Formula & Symmetry & System & Method & Remark & Result & expt. \\
\hline
Pd$_2$GaSn & Pmn2$_1$, #31 & - & r²SCAN & - & computed energy gap 0.0 eV & - \\
RbTaSe$_3$ & Cm, #8 & non-spin-polarized & r2SCAN+rVV10 & - & density ρ 5.96 g/cm3; energy of cohesion 4.54 eV atom⁻¹ & - \\
Sr$_2$CuF$_6$ & Cmce, #64 & - & PBEsol & - & computed minimum direct band gap 1.70 eV & - \\
Cs$_3$TlMo$_2$O$_8$ & P$\bar{3}$m1, #164 & - & DD-r2SCANH with spin-orbit coupling & - & computed energy gap 7.1 eV & - \\
InHfTaO$_6$ & P2$_1$, #4 & - & a learned potential, on a structure that the potential relaxed and DFT didn't & - & V$_{MLIP}$ (MLIP-relaxed geometry, not DFT-relaxed) 11.35 Å3/atom; formation energy from a machine-learning potential on its own relaxed structure without DFT relaxation -3.030 eV atom⁻¹; MLP-predicted formation energy with respect to competing phases for a structure relaxed by the MLP only, without DFT 48 meV atom⁻¹ & - \\
La2NbReN6 & R3 & - & r²SCAN & - & computed energy gap 1.3 eV & - \\
MgZnC & F$\bar{4}$3m, #216 & - & r²SCAN & - & atomic volume 12 Å3/atom & - \\
NiAs-type IrSn & P6$_3$/mmc, #194 & - & PBE & - & E$_f$ -0.2 eV atom⁻¹ & - \\
Li$_2$CaCd$_4$P$_4$ & R$\bar{3}$m, #166 & - & r²SCAN & - & E$_f$ -0.6 eV atom⁻¹ & - \\
KBS$_2$O$_8$ & P1, #1 & - & r²SCAN & - & magnetization M 0.0 Bohr magnetons per atom & - \\
La$_2$MgSi$_2$ & P4/mbm, #127 & - & r2SCAN+rVV10 & - & density ρ 4.71 g/cm3; ΔE vs. competing phases -52 meV atom⁻¹; energy of cohesion 4.71 eV atom⁻¹; N(E$_F$) 0.37 per eV per atom & - \\
V2Ir6B & Fm-3m & - & r²SCAN & - & computed energy gap 0.0 eV & - \\
Os$_2$Zn$_3$ & R$\bar{3}$m, #166 & - & the learned potential PET-MAD, at its own relaxed structure and not DFT's & - & equilibrium volume V$_0$ from a machine-learned potential 14.04 Å3/atom; E$_f$ (MLIP) 0.044 eV atom⁻¹; energy above competing phases from a machine-learned potential 84 meV atom⁻¹ & - \\
MgWN$_2$ & P6$_3$/mmc, #194 & - & PBE & - & shear modulus G 194.9 GPa; modulus of elasticity 467 GPa & - \\
KNa(NO$_3$)$_2$ & R$\bar{3}$, #148 & - & r²SCAN & - & atomic volume 14 Å3/atom & - \\
MgRu$_2$P$_2$ & I4/mmm, #139 & - & PBE & - & density ρ 6.36 g/cm3; ΔE vs. competing phases -124 meV atom⁻¹; energy of cohesion 5.07 eV atom⁻¹; N(E$_F$) 0.41 per eV per atom & - \\
LaCu3V4O12 & Im-3 & - & r²SCAN & - & highest magnetic moment on any atom 0.87 μ_B; saturation magnetic polarisation J$_s$ 0.12 T; modulus of the electron spin polarization P(E$_F$) 100 % & - \\
La$_2$MnVO$_6$ & P2$_1$/c, #14 & - & r²SCAN & - & density ρ 6.46 g/cm3; ΔE vs. competing phases 17 meV atom⁻¹; energy of cohesion 6.41 eV atom⁻¹ & - \\
CrI$_2$ (chromium diiodide) & Pmmn, #59 & - & PBE & - & computed energy gap 0.7 eV & - \\
MnPdAu$_2$ & I4/mmm, #139 & - & PBE & - & highest magnetic moment on any atom 4.05 μ_B; saturation magnetic polarisation J$_s$ 0.78 T; modulus of the electron spin polarization P(E$_F$) 7 %; ferromagnetic stabilization energy relative to the lowest competing magnetic order 51 meV per magnetic atom & - \\
SrAu2 & P6/mmm & - & r²SCAN & - & atomic volume 25 Å3/atom & SrAu2 (Imma): volume 24.15 Å³/atom (diffraction) \\
Y$_5$Ir$_3$ & P6$_3$/mcm, #193 & - & r²SCAN & - & density ρ 9.07 g/cm3; ΔE vs. competing phases 49 meV atom⁻¹; energy of cohesion 6.03 eV atom⁻¹; N(E$_F$) 0.59 per eV per atom & - \\
Tl$_2$HgGeTe$_4$ & I$\bar{4}$2m, #121 & - & r²SCAN & - & density ρ 7.53 g/cm3; ΔE vs. competing phases -5 meV atom⁻¹; energy of cohesion 2.45 eV atom⁻¹ & - \\
V5B2P & I4/mcm & - & PBE & - & E$_f$ -0.9 eV atom⁻¹ & - \\
MnAl$_2$O$_5$ & C2/m, #12 & - & r2SCAN+U & - & atomic volume 10 Å3/atom & - \\
Ac$_3$Pd$_4$Bi & Pmmm, #47 & - & r²SCAN & - & density ρ 10.20 g/cm3; energy of cohesion 4.56 eV atom⁻¹; N(E$_F$) 0.487 per eV per atom & - \\
Li$_2$BaTiO$_4$ & Ama2, #40 & - & r²SCAN & - & magnetization M 0.0 Bohr magnetons per atom & - \\
S$_2$O$_3$Cl$_3$ & P$\bar{1}$, #2 & non-spin-polarized & r2SCAN+D4 & - & atomic volume 22 Å3/atom & - \\
Ba$_2$V$_3$O$_9$·H$_2$O & Cm, #8 & - & r2SCAN+U & the magnetic order is undecided & magnetization M 0.1 Bohr magnetons per atom & - \\
KRhO$_2$ & R$\bar{3}$m, #166 & - & PBE & - & density ρ 5.57 g/cm3; ΔE vs. competing phases -12 meV atom⁻¹; energy of cohesion 4.26 eV atom⁻¹ & - \\
BaPd4Ge4 & I4/m & - & r²SCAN & - & atomic volume 20 Å3/atom & - \\
VPO$_4$ (vanadium(III) phosphate) & Pmn2$_1$, #31 & - & r2SCAN+rVV10 & - & transport spin polarization for the optimal current direction 0.0 %; maximum altermagnetic splitting ΔE$_{max}$ 0.00 eV; mean altermagnetic band splitting 0.000 eV; energy of the lowest non-altermagnetic order relative to the lowest altermagnetic order -52.7 meV per magnetic atom & - \\